Compound  Symmetry  System  Method  Cell volume per atom [Å³ per atom]  experimental value
TaRu2Ag  Fm-3m  -  GGA-PBEsol  15  -
chalcopyrite CuAlS2  I-42d  -  PET-MAD-S 1.6+D3(BJ) (machine-learned potential)  18  volume = 18.38 Å³/atom (diffraction)
WCu  P4/nmm  (100)-plane biaxial strain: +1.6%  PET-MAD-S 1.6 (machine-learned potential)  14  -
AgCuSn  I4mm  P = 16 GPa  PBEsol+D3(BJ)  15  -
Sc2H3P3O9  P63/m  (0001)-plane biaxial strain: +2.4%  GGA-PBE  15  unstrained Sc2H3P3O9 (P63/m): volume = 13.52 Å³/atom (293 K, diffraction)
Sc3CoBC3  Cm  uniaxial strain ∥ [100]: -1.5%  GGA-PBE  11  -
Pt3NiAl4  R3  -  GGA-PBEsol  14  -
TaNb2WC4  Pmm2  +1.5% biaxial strain in the (001) plane  MACE-MPA-0 (machine-learned potential)  12  -